First-principles data

| Formula | Space group | System | expt. | Theory | Remark | Result |
|---|---|---|---|---|---|---|
| Sn3SSeTe | I4mm | - | - | GGA-PBEsol | - | volume 27.3 Å³ per atom |
| LiN$_{3}$ | R$\bar{3}$m | - | - | MS1 | - | volume 11.1 Å³ per atom |
| NaBrF2 | P63/mmc | - | - | HSE06 hybrid DFT | - | theoretical smallest direct gap 3.178 eV |
| CaAl2C2 | P-3m1 | - | - | PET-OMAD-S (machine-learned potential) | - | shear modulus (Hill average) 105.9 GPa; Young's modulus (Hill average) 247.5 GPa; elastic constant C11 283.0 GPa; elastic constant C12 65.60 GPa; elastic constant C13 48.41 GPa; elastic constant C33 236.9 GPa |
| In2Al5As4P3 | R3m | - | - | r2SCAN meta-GGA | - | mean electron mass 0.35 electron masses |
| CuAg$_{3}$Cl$_{4}$ | I$\bar{4}$2m | (100) in-plane biaxial strain of +3.6% | - | GGA-PBEsol | - | theoretical band gap 0.38 eV |
| CuNb2O6 | P-1 | - | CuNb2O6 (Pbcn): volume = 11.26 Å³/atom (diffraction) | r2SCAN meta-GGA | not the ground state | volume 12.4 Å³ per atom |
| B$_{2}$AsP | Cm | - | - | RPA@r2SCAN | - | energy of mixing from BAs and BP in the P63mc structure 19.18 meV/atom |
| Al$_{6}$GaP$_{7}$ | I$\bar{4}$m2 | - | - | r2SCAN+rVV10 | - | volume 20.4 Å³ per atom |
| NiVSi | Imma | - | - | SevenNet-l3i5 (machine-learned potential) | - | lowest optical phonon at the zone centre (negative if imaginary) 118.5 cm⁻¹ |
| Cu$_{2}$AgNi | I$\bar{4}$m2 | - | - | HSE06 hybrid DFT | without LO-TO splitting | top optical phonon 228 cm⁻¹ |
| Ag2MgSiTe4 | I-42m | - | - | r2SCAN meta-GGA | - | lowest optical phonon at the zone centre (negative if imaginary) 34.38 cm⁻¹; mean lattice thermal conductivity at 300 K 1.278 W/(m K); lattice thermal conductivity across the c axis at 300 K 1.396 W/(m K); lattice thermal conductivity along the c axis at 300 K 1.040 W/(m K); mean lattice thermal conductivity at 300 K with a single isotope of each element 1.300 W/(m K) |
| AlFeGe | P4/nmm | under +6.75% shear between [110] and [001] | - | PBEsol+DMFT | - | theoretical band gap 0.00 eV |
| In4NP2As | P-4m2 | - | - | GGA-PBEsol | - | shear modulus (Hill average) 30.84 GPa; Young's modulus (Hill average) 81.31 GPa; elastic constant C11 123.3 GPa; elastic constant C12 44.20 GPa; elastic constant C13 60.34 GPa; elastic constant C33 95.13 GPa |
| InCsTe$_{2}$ | I$\bar{4}$m2 | - | - | GGA-PBEsol | - | energy of formation -0.67 eV per atom |
| PdSe$_{2}$I$_{6}$ | P$\bar{1}$ | at 4 GPa | - | HSE06+D3 | - | theoretical smallest direct gap 1.226 eV |